crystal & space group & method & remark & formation energy [eV/atom] & experimental value \\
\hline
triclinic Br$_5$IInRb$_2$Sc & P1 & r2SCAN+D3(BJ)-ATM+SOC & - & -1.86 & - \\
tetragonal InNbNi$_2$ & P4/mmm & PBEsol & - & -0.15 & - \\
trigonal C$_6$Si$_5$W & P3m1 & HSE06 & - & -0.07 & - \\
tetragonal Al$_2$TiZn & I4/mmm & HSE06 & doubtful: it includes the strain energy of another functional's geometry & -0.23 & Al2TiZn (alloy, Pm-3m): formation enthalpy = -0.3628 eV/atom (300 K, direct drop calorimetry) \\
rhombohedral PdPt$_4$ & R$\bar{3}$m & PET-OMAD-S (machine-learned potential) & - & -0.02 & - \\
tetragonal Ir$_3$LaTi$_2$ & P4/mmm & r²SCAN & - & -0.87 & - \\
tetragonal Ag$_3$Zr$_2$ & I4/mmm & rev-vdW-DF2 & - & -0.05 & - \\
CoBi2O6 & P-31m & r²SCAN & - & -0.86 & - \\